| compound | space group | case | functional | volume [Å³ per atom] | experiment |
|---|---|---|---|---|---|
| α-Sn | Fd-3m | +1.5% biaxial strain in the (001) plane | GFN1-xTB (tight binding) | 34.8 | unstrained Sn (Fd-3m): volume 34.19 Å³/atom (diffraction) |
| rhombohedral LaTlSeTe | R3m, No. 160 | - | MACE-MPA-0 (machine-learned potential) | 36.0 | - |